When a carbon substitutional on nitrogen (site 5 of 8) in monoclinic In2N4ScY (#6) (12.5% C-doped) is calculated with DFT-PBEsol, the lattice parameter a is 5.765 Å, the length of lattice vector b is 3.314 Å, the cell length c is 10.88 Å, the avg. dopant–NN distance (6 neighbors) is 2.349 Å and the relative change in volume per atom is 1.371 %.

We ran revPBE+D3(BJ) on a (110) slab of rock salt SSr (d_slab = 8.5 Å) and found that its VBM depth below vacuum is 4.02 eV.

We ran MS2 on the (100) surface of LuNi2B2C (I4/mmm) (3.4 Å film) (remark: doubtful: it includes the strain energy of another functional's geometry) and found that its surface formation energy is 2.48 J/m^2.

We ran MACE-MPA-0 (machine-learned potential) on hexagonal Ag2Cr3Se6Te (#189) and found that its ω_max(Γ) of the simulation cell is 302.5 cm-1.

We ran DFT-PBEsol on tetragonal Hf2Pd (#139) and found that its average volume per atom is 18.8 Å³ per atom. Experiment gives it a volume of 19.48 Å³/atom (diffraction).

We ran DFT-PBE on a (010) slab of orthorhombic In2N5Sc2Y (#71) (d_slab = 4.7 Å) and found that its calculated minimum direct energy gap is 1.000 eV.

We ran GW (G0W0 from PBE) on tetragonal Cl2CsK (#123) and found that its calculated electronic band gap is 7.42 eV.

We ran MS2 on cubic B4P3Sb (#215) and found that its calculated width of the largest electronic gap close to E_F is 1.355 eV and its calculated HOMO-LUMO gap is 1.355 eV.

When a sheet of Hf3ZrS8 is calculated with DFT-PBE, the E_form is -1.59 eV per atom.

We ran DFT (r2SCAN) on a (100) slab of tetragonal GeO4Sn (#113) (d_slab = 4.6 Å) and found that its conduction band minimum below the vacuum level is 5.63 eV.

We ran PET-OMAD-S (machine-learned potential) on the (111) surface of AuCu3-type YIn3 (Pm-3m) (5.4 Å film) and found that its surface formation energy is 0.84 J/m^2.

We ran PBE+rVV10L+U on a sheet of CrCl3 and found that its calculated electronic band gap is 2.79 eV.

We ran DFT (LDA) on a neutral F interstitial in α-AlF3 (R-3c) (32-atom cell) and found that its calculated width of the largest electronic gap close to E_F is 6.482 eV and its calculated HOMO-LUMO gap is 0.000 eV. When undoped AlF3 (R-3c) is measured, the band gap is 11.0 eV (approximate value).

We ran DFT-PBE on a neutral vacant silicon site (next to 2 Mo, 5 Si, 2 V and 1 W) in tetragonal Mo2Si8VW (#119) (simulation box of 24 atoms) and found that its density of states within about 0.4 eV of the Fermi energy is 0.457 states/eV per atom.

When trigonal Hf2Se6Zr (#164) is calculated with PBE+D3(BJ), the lattice parameter a is 3.723 Å and the cell length c is 18.19 Å.

When a neutral Mo-on-Al antisite (next to 8 Al, 1 Mo and 3 Ti) in TiMoAl6 (C2/m) (24-atom cell, from the pure elements) is calculated with TPSS (remark: doubtful: it includes the strain energy of another functional's geometry), the defect formation energy is 1.35 eV.

When a (110) slab of thortveitite-type In2O7Si2 (d_slab = 10.5 Å) is calculated with PBE+D3 (remark: doubtful: it includes the strain energy of another functional's geometry), the surface formation energy is 1.09 J/m^2.

When a (010) slab of monoclinic Cd4MgSTe4 (#8) (d_slab = 4.6 Å) is calculated with DFT (LDA), the calculated electronic band gap is 2.33 eV.

When Nb substituting for Zr (site 1 of 2) in Zr3HfO8 (Pmm2) (1 in 6) is calculated with DFT-PBEsol, the lattice parameter a is 3.573 Å, the length of lattice vector b is 7.145 Å, the cell length c is 5.148 Å, the avg. dopant–NN distance (4 neighbors) is 2.007 Å and the relative change in volume per atom is -0.607 %.

We ran DFT-PBEsol on orthorhombic O4RuTi (#65) and found that its density of states within about 0.2 eV of the Fermi energy is 0.573 states/eV per atom, its spin polarisation of the electronic states near the Fermi level is -35.81 % and its largest single-site spin moment (m_max) is 0.855 μB.

We ran HSEsol on a two-dimensional crystal of GePb3Se8Sn4 and found that its calculated electronic band gap is 1.45 eV.

When rhombohedral AlLuO3 (#161) is calculated with BLYP+D3, the calculated electronic band gap is 5.41 eV.

We ran PET-OMat-S (machine-learned potential) on a calcium substitutional on scandium (site 2 of 3) in trigonal N2ScY (#156) (1/9 substitution) and found that its energy of substitution is 2.76 eV.

We ran PET-OMat-S+D3(BJ) (machine-learned potential) on a neutral vacant selenium site in trigonal Hg2S2SeZn (#156) (relative to the pure elements, supercell of 24 atoms) and found that its defect formation energy is 1.07 eV.

When a (110) slab of rock salt ClNa (#225) (d_slab = 14.1 Å) is calculated with WC (remark: doubtful: it includes the strain energy of another functional's geometry), the surface formation energy is 0.33 J/m^2. In the lab, ClNa (Fm-3m) shows a surface energy of 0.3 J/m² (in air, splitting).

When tetragonal O6Sr2TiZr (#87) is calculated with DFT (LDA) (remark: doubtful: it includes the strain energy of another functional's geometry), the mixing energy relative to SrTiO3 and SrZrO3 in the I4/mcm structure is 8.865 meV atom⁻¹.

We ran DFT (r2SCAN) on tetragonal H2LiNa (#123) and found that its calculated electronic band gap is 4.31 eV.

We ran HSE06@PBE on orthorhombic AlInN2 (#33) and found that its calculated minimum direct energy gap is 2.743 eV. In the lab, Al0.5In0.5N (alloy, wurtzite, P63mc) shows an optical gap of 2.56 eV (film, sputtered on sapphire, degenerate n-type 10^20-10^21 cm-3, Burstein-Moss shifted).

We ran DFT (LDA) on a two-dimensional crystal of hexagonal MoSeTe (#186) (3L) (remark: doubtful) and found that its VBM depth below vacuum is 5.52 eV.

When a gallium substitutional on aluminum in rhombohedral AlCNb2 (#166) (25% Ga-doped) is calculated with DFT-PBEsol, the density of states within about 0.4 eV of the Fermi energy is 0.522 states/eV per atom.

When cubic B6La (#221) is calculated with DFT-PBEsol, the density of states within about 0.2 eV of the Fermi energy is 0.127 states/eV per atom.

We ran DFT-PBE on CoNiCu (I4mm) and found that its calculated electronic band gap is 0.00 eV.